According to r2SCANh, nickel sulphate (Cmcm) (remark: in its own antiferromagnetic order) has a total magnetic moment per atom of 0.00 μB per atom.

Experiment gives Sm (R-3m) an ordered moment of 0.1 μB (rhombohedral, for Sm). According to r2SCAN+D3, rhombohedral samarium metal (remark: 4f moments left out) has a Sm spin magnetic moment ms of 0.20 μ_B.

According to optB86b-vdW, Ti3GeC2 (P63/mmc) (remark: the same as without the splitting, since it is a metal in optB86b-vdW) has a top Γ-point phonon frequency ν_max with the long-range dipole-dipole (LO-TO) correction of 669 cm^-1.

In experiments on CaSe (Fm-3m), the band gap is 3.85 eV. According to LDA, rock-salt calcium monoselenide has a theoretical band gap of 1.71 eV.

In the lab, ZnCr2S4 (Fd-3m) shows a = 9.9 Å (spinel). According to HSEsol, spinel ZnCr2S4 (Fd-3m) has a cell parameter a of 9.916 Å.

At the revPBE level, RbY(TeO3)2 (Pnma) shows a heat of formation of -1.76 eV per atom.

At the B3LYP level, beta-potassium tetrahydroborate shows a theoretical smallest direct gap of 7.90 eV.

At the vdW-DF2 level, La4Cu6MnS10 (P-1) shows a cell parameter a of 6.881 Å, a lattice constant b of 7.590 Å, a c lattice constant of 9.118 Å, an α of 83.86 deg, a beta of 74.60 deg and an angle between the a and b axes of 88.85 deg.

In the lab, Fe4N (P-43m) shows a volume of 10.89 Å³/atom (diffraction). At the vdW-DF2 level, gamma′-tetrairon mononitride (Pm-3m) shows a volume of 11.7 Å^3/atom.

At the HSEsol level, SrIn2As2 (P63/mmc) shows an orientation-averaged shear modulus G of 34.8 GPa, an E_iso of 85.8 GPa, a polycrystalline Poisson's ratio ν of 0.234, an elastic stiffness coefficient c11 of 103 GPa, an elastic stiffness coefficient c12 of 30.0 GPa and an elastic stiffness coefficient c13 of 29.8 GPa.

Experiment gives Na2ZnSn2S6 (Fdd2) a band gap of 2.71 eV (orthorhombic). At the G0W0 from HSE06 level, Na2ZnSn2S6 (Fdd2) (on the r2SCAN+rVV10 structure) shows a theoretical band gap of 3.65 eV.

According to r²SCAN, samarium orthoaluminate (Pnma) (remark: 4f levels left out) has a theoretical smallest direct gap of 5.18 eV.

According to r2SCAN, corrected for spin-orbit coupling, pyrochlore Sn2Ta2O7 has a theoretical band gap of 1.60 eV.

In experiments on PdSe2 (Pbca), the band gap is 0.5 eV (layered pentagonal, optical transmission and reflection). At the G0W0 and the Wannier-Mott model, for the lowest exciton, which may be dark or indirect level, orthorhombic palladium diselenide (on the r2SCAN structure) (remark: estimated for the indirect exciton, with the direct one at 1.33 eV, and with the binding by the Wannier–Mott model) shows a theoretical Eg^opt of 0.79 eV.

According to revTPSS, NaV2O4 (C2/c) has a longitudinal sound velocity of 5.94 km/s, a shear wave velocity of 3.27 km/s and a θD of 427 K.

Measurements on GdAlO3 (Pnma) find a static permittivity of 18 (perovskite, ceramic, at microwave frequency). At the HSE06+D3 level, gadolinium orthoaluminate perovskite (Pnma) shows a total (electronic + ionic) dielectric constant of 17.6.

Measurements on Ca3ZrSi2O9 (P21/c) find a refractive index of 1.658 (baghdadite, at 589 nm, middle principal value). At the GGA-PBE level, baghdadite (Ca3ZrSi2O9) (remark: of the electrons alone, at long wavelengths) shows an index of refraction (n) of 1.82 and a linear birefringence of 0.0312.

When MnP4 (P-1) is measured, the volume is 14.61 Å³/atom (diffraction). According to GGA-PBEsol, 2-manganese tetraphosphide has a volume of 14.2 Å^3/atom.

Measurements on As2Te3 (C2/m) find a = 14.4 Å (300 K, on the paper's own axes). At the rVV10 level, α-arsenic(III) telluride (C2/m) shows a cell parameter a of 14.585 Å, a lattice constant b of 4.138 Å, a c lattice constant of 10.226 Å and a beta of 96.48 deg.

Experimentally, Cs2SnP2Se6 (P21/c) has a band gap of 2.06 eV (monoclinic). At the r2SCAN0 level, Cs2SnP2Se6 (P21/c) shows a theoretical band gap of 3.79 eV.

According to r2SCAN+rVV10, WOCl4 (I4) (remark: the highest of several in any direction) has a Γ-point LO phonon wavenumber of 919 cm^-1.

According to MS2, pyrope (Mg3Al2Si3O12) (remark: without LO-TO splitting) has a highest phonon wavenumber at q = 0 (without LO–TO splitting) of 1061 cm^-1.

In experiments on CdCr2S4 (Fd-3m), the refractive index is 2.84 (spinel, at 10000 nm, 298 K, ellipsometry). At the r2SCAN with independent particles and HSE06's gap, at 589 nm level, cadmium thiochromite thiospinel (on the r2SCAN structure) shows an index of refraction (n) of 3.08 and a linear birefringence of 0.000.

As measured, GdScO3 (Pnma) has a refractive index of 2.17 (film, ellipsometry at 400 nm). At the PBE+D3 level, gadolinium scandium oxide (Pnma) (remark: of the electrons alone, at long wavelengths) shows an index of refraction (n) of 2.23 and a linear birefringence of 0.0614.

According to r²SCAN, CeOs4P12 (Im-3) has an E_coh of 5.24 eV per atom.

Measurements on K2Hg3Sn2S8 (Aea2) find a = 19.563, b = 9.853, c = 8.467 Å (single crystal, single-crystal X-ray diffraction, on the paper's own axes). At the rVV10 level, K2Hg3Sn2S8 (Aea2) shows a cell parameter a of 19.785 Å, a lattice constant b of 9.981 Å and a c lattice constant of 8.487 Å.

As measured, HoPO4 (I41/amd) has a bulk modulus of 152 GPa (zircon, single crystal, 300 K, high-pressure single-crystal XRD). According to HSE06, holmium orthophosphate (I41/amd) has a bulk modulus B of 151 GPa.

Experiment gives Si3N4 (phase not stated) a Debye temperature of 1150 K. According to r²SCAN, cubic trisilicon tetranitride has a θD of 1321 K.

At the LC-ωPBE level, Bi2O2Se (I4/mmm) (on the r2SCAN structure) shows a theoretical smallest direct gap of 6.49 eV.

Experimentally, Li2GeO3 (Cmc21) has an optical gap of 6.0 eV. According to GGA-PBE, Li2GeO3 (Cmc21) has a theoretical smallest direct gap of 3.72 eV.

Experimentally, BaSrTi2O6 (alloy, Pm-3m) has a smallest direct gap of 3.96 eV (film, optical transmittance). At the r2SCANh level, BST 50/50 (Fm-3m) shows a theoretical smallest direct gap of 3.05 eV.

Experiment gives K2CrO4 (Pnma) a formation enthalpy of -2.0585 eV/atom (orthorhombic, 298 K). According to HSE06+D3, potassium chromate(VI) (Pnma) has a heat of formation of -1.92 eV per atom.